DFT results

HSE06 run on Rb2VBr5 (space group I4mm, tetragonal) finished: largest atomic spin magnetic moment = 1.994 Bohr magnetons
r2SCAN+D3(BJ) run on C12H8N2Se4 (space group P-1, triclinic) finished: average volume per atom = 12.3 A^3/atom
LAK run on Ru2MoNiAl4 (space group P4mm, tetragonal) finished: density of electronic states g(E) within roughly 0.2 eV on either side of the Fermi level = 0.529 states/eV per atom
r2SCAN run on LaZnHfAs3 (space group P2_1/m, monoclinic), under uniaxial strain of +2.4% in the [001] direction finished: average volume per atom = 23.1 A^3/atom
r2SCAN run on ordered Li4Sn0.5Ge0.5O4 (space group Amm2, orthorhombic), applied [010]–[001] shear of +3% finished: energy at which optical absorption first reaches 10 per micrometre = 4.601 eV, optical reflectance for 589 nm light = 7.716 %, optical constant n at 589 nm = 1.769, extinction coefficient κ (λ = 589 nm) = 0.000, optical constant n at 193 nm = 1.903, extinction coefficient κ (λ = 193 nm) = 0.317
optB88-vdW run on CaIrIn2 (space group Cmcm, orthorhombic) finished: density of electronic states g(E) within roughly 0.2 eV on either side of the Fermi level = 0.471 states/eV per atom
r2SCAN run on CoPt2Ni8 (space group C2/m, monoclinic), +1% (010) biaxial strain, out-of-plane dimension fixed finished: computed Eg = 0.00 eV
PBEsol run on Sn4SbAs2 (space group Ama2, orthorhombic) finished: average volume per atom = 29.5 A^3/atom
M06-SX run on Y2CoCuO6 (space group R-3, rhombohedral) (remark: doubtful) finished: largest atomic spin magnetic moment = 1.032 Bohr magnetons
r2SCAN+rVV10 run on SnNbMoS6 (space group P3m1, trigonal) finished: average volume per atom = 20.1 A^3/atom
HSE06 run on Ba2GeTe4 (space group P2_1/m, monoclinic) finished: computed Eg = 1.22 eV
LDA run on altaite (PbTe) finished: bulk modulus B = 49 GPa; vs expt.: bulk modulus = 38.9 GPa (NaCl-type, 298 K, X-ray diffraction)
ωB97X run on Sr2Ca2Bi2Se (space group I4/mmm, tetragonal), under 1 GPa pressure finished: computed Eg = 4.41 eV
SevenNet-0 (machine-learned potential) run on Cr3Ru7 (space group C2/m, monoclinic) (remark: without LO-TO splitting) finished: highest phonon wavenumber at q = 0 (without LO–TO splitting) = 225 cm-1
PET-OMat-S (machine-learned potential) run on Cr3Al2Ga2 (space group Cmmm, orthorhombic) finished: bulk modulus B = 138 GPa
HSE06 run on Pb2Hg3S4Se (space group Imm2) finished: average volume per atom = 30.4 A^3/atom
PET-OMAD-S+D3(BJ) (machine-learned potential) run on Zn4SbP3Cl4 (space group Cm) finished: minimum optical phonon frequency ω_min at the Γ point (imaginary modes negative) = 48.46 cm-1
MACE-MPA-0 (machine-learned potential) run on PtZnPb2O6 (space group R3, rhombohedral), R3 ordering, 47% unlike pairs finished: average volume per atom = 14.8 A^3/atom
r2SCAN run on Ta4NbV3Fe4 (space group P2/m) finished: average volume per atom = 14.1 A^3/atom
PBEsol run on Rb2LiNiF6 (space group Fm-3m, cubic), non-spin-polarized finished: lattice parameter along the a axis = 8.080 Å, calculated density = 4.414 g/cm³, mean nearest-neighbour distance = 2.112 Å
PBEsol run on RuCo2GeSi2 (space group Amm2) finished: largest Si–ligand distance in the first coordination shell = 2.884 Å
PET-OMat-S (machine-learned potential) run on KZrCl3 (space group P63/mmc) finished: average volume per atom = 27.9 A^3/atom
PBEsol+DMFT run on RuCu5Pd3 (space group Imm2, orthorhombic) finished: computed Eg = 0.00 eV
r2SCAN run on gamma′-NbCo3, under uniaxial strain of +0.8% in the [001] direction finished: density of electronic states g(E) within roughly 0.2 eV on either side of the Fermi level = 0.773 states/eV per atom, mean Fermi speed = 2.930 10⁵ m/s, strain energy Es = 0.601 meV atom⁻¹, uniaxial tensile stress (negative in compression) = 2.246 GPa
PBEsol run on FePd3Au (space group Cmcm), on the lattice of FePd3Cu finished: magnetic moment = 0.80 Bohr magnetons per atom
PBEsol run on PbSnSeTe (space group Pmm2), +2.4% biaxial strain in the (001) plane finished: strain energy Es = 9.118 meV atom⁻¹, average in-plane stress (tensile positive) = 2.027 GPa
GLLB-SC run on ordered Ba0.25Sr0.75Se0.25Te0.75 (space group Amm2, orthorhombic), ε_biax = -1% in the (010) plane finished: computed lowest direct band-gap energy E_dir = 3.397 eV
HSE06 run on beta-NaFeO2-type MgSiN2 finished: computed Eg = 5.59 eV; vs expt.: band gap = 5.6 eV (wurtzite-type superstructure, orthorhombic, powder, X-ray absorption and emission spectroscopy)
HSE06 run on Cu2HgSnSe2S2 (space group Fmm2, orthorhombic), +1.6% (001) biaxial strain, out-of-plane dimension fixed finished: computed Eg = 0.49 eV
BLYP run on Zr2MoGe6 (space group C222, orthorhombic) finished: computed Eg = 0.00 eV
MS-B86bl run on MoVPt2Te8 (space group P2, monoclinic) (remark: doubtful) finished: magnetic moment = 0.04 Bohr magnetons per atom
PBEsol run on Sc3Ag3VS8 (space group R-3m, rhombohedral), keeping the Sc3Ag3VSe8 lattice finished: computed Eg = 0.00 eV